DFT results

## Ga7Fe5Sc in Imm2, orthorhombic
MGGAC results
D(E) averaged from about 0.4 eV below to about 0.4 eV above E_F: 0.418 states/eV per atom
spin polarization P close to the Fermi level: -21.77 %
largest on-site spin moment: 2.735 μB

## Ni3Co in C2/m, monoclinic
PBEsol+SOC results
D(E) averaged from about 0.4 eV below to about 0.4 eV above E_F: 1.315 states/eV per atom
largest on-site spin moment: 1.650 μB
largest orbital moment magnitude on any atom: 0.066 μB
measured: Ni3Co (alloy, Fm-3m): ordered moment = 1.9 μB (for Co, neutron diffuse scattering)

## Hf8CN4 in R-3m, rhombohedral, O_N center (site 2 of 2), 1/8 substitution
HSE results
D(E) averaged from about 0.4 eV below to about 0.4 eV above E_F: 0.356 states/eV per atom

## CuRh2Sr3 in R-3c, rhombohedral, neutral Cu_i center, simulation box of 24 atoms
HSE results
D(E) averaged from about 0.4 eV below to about 0.4 eV above E_F: 0.371 states/eV per atom

## Al2CuTi3 in P2/m, monoclinic, Mn_Cu center, 1/4 substitution
DFT-LDA results
D(E) averaged from about 0.4 eV below to about 0.4 eV above E_F: 0.954 states/eV per atom

## LaIrPdAs2 in P4/nmm, Sn substituting for As (5-fold site), 1 in 16
r²SCAN results
remark: doubtful: the differences between the cells may be largely numerical noise or rounding
D(E) averaged from about 0.4 eV below to about 0.4 eV above E_F: 0.426 states/eV per atom

## Ni5CoMn2 in P4/mmm, tetragonal, Mo_Mn center (next to 12 Ni), 1/8 substitution
r²SCAN results
D(E) averaged from about 0.4 eV below to about 0.4 eV above E_F: 0.713 states/eV per atom
spin polarization P close to the Fermi level: -30.55 %
cell spin magnetic moment: 44.98 μB
largest on-site spin moment: 3.699 μB

## Ni2TaTiSi2 in Amm2, orthorhombic, neutral Vac_Ti center, simulation box of 24 atoms
rev-vdW-DF2 results
D(E) averaged from about 0.4 eV below to about 0.4 eV above E_F: 0.698 states/eV per atom